DFT results

BaGa2Sb2O7 (R32)
functional: HSE06
calculated E_g (direct): 4.69 eV
calculated density: 4.80 g/cc
energy relative to competing phases: -4 meV atom⁻¹

Cu2SiTe3 (Cc)
functional: HSE06
calculated E_g (direct): 0.95 eV

tetragonal ZrO2
functional: HSE06
calculated E_g (direct): 5.84 eV
calculated density: 6.11 g/cc
energy relative to competing phases: 33 meV atom⁻¹
measured: density = 6.1 g/cm³ (tetragonal); ZrO2 (tetragonal, P42/nmc): smallest direct gap = 5.87 eV (film, nanostructure, 5 nm layers in Al2O3 nanolaminate, Al2O3 absorption subtracted, optical transmission and reflection)

LiVSiO4 (Cmcm)
functional: r2SCAN+U
calculated E_g (direct): 1.73 eV

κ-Al2O3
functional: HSE06
calculated E_g (direct): 7.04 eV
calculated density: 3.78 g/cc
energy relative to competing phases: 25 meV atom⁻¹
measured: density = 3.72 g/cm³ (κ); Al2O3 (sapphire, R-3c): band gap = 9.0 eV (300 K)

ordered Mg0.5Cd0.5Se0.5S0.5 (P3m1)
functional: r2SCAN
calculated E_g (direct): 1.97 eV

wolframite-type ScTaO4
functional: HSE06
calculated E_g (direct): 5.83 eV

orthorhombic ZnGeN2 (Pna21)
functional: HSE06
calculated E_g (direct): 3.28 eV
calculated band gap with SOC: 3.28 eV
calculated density: 6.06 g/cc
energy relative to competing phases: -201 meV atom⁻¹
measured: band gap = 3.4 eV (photoluminescence), band gap = 3.2 eV

Mg2Nb2VO8 (C2/c)
functional: r2SCAN+U
calculated E_g (direct): 1.25 eV
calculated band gap with SOC: 1.22 eV

Cs2PtS2 (Immm)
functional: HSE06
calculated E_g (direct): 2.74 eV

TiOBr (Pmmn)
functional: r2SCAN+D4
calculated E_g (direct): 0.37 eV
measured: band gap = 1.65 eV (bulk)

Sc2WO6 (P42/mnm)
functional: HSE06
calculated E_g (direct): 3.95 eV
calculated band gap with SOC: 3.86 eV

tetradymite-type Sb2Te2Se (R-3m)
functional: HSE06
calculated E_g (direct): 0.39 eV
calculated band gap with SOC: 0.09 eV
measured: band gap = 0.34 eV (296 K, optical transmission)

MnSe (P63mc)
functional: HSE06
calculated E_g (direct): 3.33 eV
measured: MnSe (P63mc): band gap = 3.5 eV (nanostructure, optical gap)

CaAs2O6 (P-31m)
functional: HSE06
calculated E_g (direct): 6.16 eV
calculated band gap with SOC: 5.85 eV
calculated density: 4.60 g/cc
energy relative to competing phases: -69 meV atom⁻¹

Ba3P4 (Fdd2)
functional: HSE06
calculated E_g (direct): 1.09 eV

Cu2GeTeS2 (Imm2)
functional: HSE06
calculated E_g (direct): 1.23 eV

AgIn3As2Te2 (P-4m2)
functional: r2SCANh
calculated E_g (direct): 0.49 eV
calculated density: 5.75 g/cc
energy relative to competing phases: 12 meV atom⁻¹

Sr(OH)Cl (P63mc)
functional: HSE06+D3
calculated E_g (direct): 6.73 eV
calculated density: 3.24 g/cc
energy relative to competing phases: -46 meV atom⁻¹

ZrSeS (P3m1)
functional: HSE06
calculated E_g (direct): 2.05 eV

MnGa2O4 (Fd-3m)
functional: HSE06
calculated E_g (direct): 3.20 eV

BaCu2O2 (I41/amd)
functional: HSE06
calculated E_g (direct): 2.60 eV

BiO2 (C2/c)
functional: r2SCAN+rVV10
calculated E_g (direct): 1.71 eV
measured: optical gap = 2.0 eV (monoclinic, powder, UV-Vis diffuse reflectance)

Mg2Co3AlS8 (R-3m)
functional: HSE06
calculated E_g (direct): 2.54 eV

NiAs-type BaO (P63/mmc)
functional: HSE06
calculated E_g (direct): 3.84 eV
calculated band gap with SOC: 3.80 eV
measured: BaO (Fm-3m): band gap = 3.9 eV; BaO (NaCl type, Fm-3m): smallest direct gap = 3.98 eV (single crystal, 2 K, direct gap at X point)

Sc2TeS2 (P-3m1)
functional: HSE06+D3
calculated E_g (direct): 2.22 eV
calculated band gap with SOC: 1.22 eV
calculated density: 4.05 g/cc
energy relative to competing phases: 109 meV atom⁻¹

pseudobrookite Sc2TiO5
functional: r2SCANh
calculated E_g (direct): 4.70 eV
calculated density: 3.64 g/cc
energy relative to competing phases: 7 meV atom⁻¹

anti-Ruddlesden–Popper Ca4Bi2O
functional: HSE06
calculated E_g (direct): 1.76 eV
calculated band gap with SOC: 0.89 eV
calculated density: 5.31 g/cc
energy relative to competing phases: -53 meV atom⁻¹

Mg2CdZnS4 (I-42m)
functional: HSE06
calculated E_g (direct): 3.51 eV

ordered Mg0.2Zn0.8Te (I-4)
functional: r2SCAN+rVV10
calculated E_g (direct): 2.06 eV

Cu2BeGeTe4 (I-4)
functional: HSE06
calculated E_g (direct): 1.03 eV

Tl2BeSnTe4 (I-42m)
functional: HSE06
calculated E_g (direct): 0.95 eV